{"compound": "trigonal ordered Mg0.5Hg0.5Se", "space_group": "P3m1, No. 156", "method": "HSE06+D3(BJ)", "calculated Eg^dir [eV]": 1.152}
{"compound": "zinc-blende gallium monophosphide", "space_group": "F-43m, No. 216", "system": "-0.75% biaxial strain in the (001) plane", "method": "PBEsol", "calculated Eg^dir [eV]": 1.827, "experimental value": "unstrained GaP (F-43m): smallest direct gap = 2.78 eV (298 K, at zone centre)"}
{"compound": "trigonal AgCuSn2", "space_group": "P-3m1, No. 164", "method": "PBEsol", "C13 [GPa]": 57.14, "C33 [GPa]": 139.2, "C44 [GPa]": 41.22, "Poisson's ratio (Voigt–Reuss–Hill average)": 0.338, "vL (polycrystal) [km/s]": 3.844, "polycrystalline transverse sound velocity [km/s]": 1.903}
{"compound": "rhombohedral yttrium hypocarbide", "space_group": "R-3m, No. 166", "system": "-1.5% uniaxial strain along [0001]", "method": "r2SCAN", "calculated Eg [eV]": 0.0, "experimental value": "unstrained Y2C (R-3m): band gap = 0 eV (metallic, no gap)"}
{"compound": "In3BP4", "space_group": "P-43m", "method": "PET-OMAD-S (machine-learned potential)", "vL (polycrystal) [km/s]": 5.319, "polycrystalline transverse sound velocity [km/s]": 2.898, "elastic Debye temperature θD [K]": 347.9}
{"compound": "K3AuO", "space_group": "Pm-3m", "method": "PBEsol+D3", "volume per atom [Å³/atom]": 27, "experimental value": "volume = 28.78 Å³/atom (diffraction)"}
{"compound": "wurtzite CdS", "space_group": "P63mc", "method": "PET-OMAD-S (machine-learned potential)", "C44 [GPa]": 14.49, "Poisson's ratio (Voigt–Reuss–Hill average)": 0.374, "vL (polycrystal) [km/s]": 4.121, "polycrystalline transverse sound velocity [km/s]": 1.851, "elastic Debye temperature θD [K]": 213.2, "experimental value": "C44 = 15 GPa (wurtzite, 300 K), Poisson's ratio = 0.38 (hexagonal, polycrystal, 293 K), longitudinal speed of sound = 4500 m/s (hexagonal, point group 6mm, single crystal, extensional mode), transverse speed of sound = 1.76 km/s, Debye temperature = 220 K (wurtzite)"}
{"compound": "half-Heusler ZrCoAs", "method": "r2SCAN", "B0 [GPa]": 164}